Calculated properties

rhombohedral GeSe (space group R3m); r²SCAN; theoretical energy band gap: 0.3 eV; vs measured: GeSe (Pnma): band gap 1.0 eV (single crystal, optical absorption)
AlTaN2O (space group Cc), (010)-oriented surface, film 12.2 angstroms in thickness; vdW-DF-cx; theoretical energy band gap: 1.4 eV
Au, (111) film, about 12 Å thick, with Cu for the outermost Au; GGA-PBE; theoretical energy band gap: 0.0 eV
Na3In2CoO6 (space group C2/m), (010)-oriented surface, film 14.1 angstroms in thickness; HSE; theoretical energy band gap: 2.9 eV
Mg2ZnO3 (space group Immm), (001) surface, 13.6 Å film; GGA-PBE; theoretical energy band gap: 1.4 eV
layered hexagonal AlN, (10-10)-oriented surface, film 11.5 angstroms in thickness; GGA-PBE; theoretical energy band gap: 1.8 eV; vs measured: bulk AlN (hexagonal): band gap 6.2 eV (300 K, direct)
ScZn3 (space group P6_3/mmc), (0001)-oriented surface, film 6.5 angstroms in thickness; GGA-PBE; theoretical energy band gap: 0.0 eV
PbSi2GeSn2 (space group P3m1); PBE+SOC; theoretical energy band gap: 0.0 eV
SrCeO3 (space group P3m1), (11-20)-oriented surface, film 5.8 angstroms in thickness; HSE; theoretical energy band gap: 3.6 eV
HfVO4 (space group I4_1md), (110)-oriented surface, film 4.7 angstroms in thickness; GGA-PBE; theoretical energy band gap: 0.2 eV
In2GaPAs2 (space group Cm), (010)-oriented surface, film 8.3 angstroms in thickness; PBE0@PBE; theoretical energy band gap: 2.5 eV
SnPtS4 (space group P2/m); HSE06@PBE; theoretical energy band gap: 1.3 eV
CdAsP (space group I2_12_12_1); HSE06@PBE; theoretical energy band gap: 1.0 eV
InGaAl2O6 (space group R3); r2SCAN+rVV10; theoretical energy band gap: 3.8 eV
RhCo (space group P-6m2), (11-20)-oriented surface, film 8.0 angstroms in thickness; GGA-PBEsol; theoretical energy band gap: 0.0 eV
YAlInN3 (space group P3m1), (11-20)-oriented surface, film 9.7 angstroms in thickness; GGA-PBEsol; theoretical energy band gap: 0.5 eV
Ga2Se3, film with its surfaces parallel to the (010) planes, about 12 Å thick, with tellurium in place of the outermost selenium; HSE06@PBE; theoretical energy band gap: 1.9 eV
Sn3S2Se4 (space group Cm); DFT-LDA; theoretical energy band gap: 0.4 eV
In2SeS (space group P-3m1), 2D slab, 2 layers thick; HSE06@PBE; theoretical energy band gap: 1.8 eV
HfV3 (space group Cmmm), (100) surface, 9.2 Å film; GGA-PBE; theoretical energy band gap: 0.0 eV
CaF2, (010) film, about 8 Å thick; r2SCAN+D3(BJ); theoretical energy band gap: 6.4 eV
CdSiNSb (space group P3m1), (11-20) surface, 7.8 Å film; GGA-PBEsol; theoretical energy band gap: 1.0 eV
rhombohedral Bi, (11-20)-oriented surface, film 11.5 angstroms in thickness; GGA-PBE; theoretical energy band gap: 0.0 eV; vs measured: bulk Bi (R-3m): smallest direct gap 0.01 eV (semimetal, gap at L point, approximate)
SnO2 (space group P3_121), (0001)-oriented surface, film 8.3 angstroms in thickness; GGA-PBEsol; theoretical energy band gap: 1.8 eV; vs measured: SnO2 (phase not stated): band gap 3.5 eV (approximate value, undoped n-type)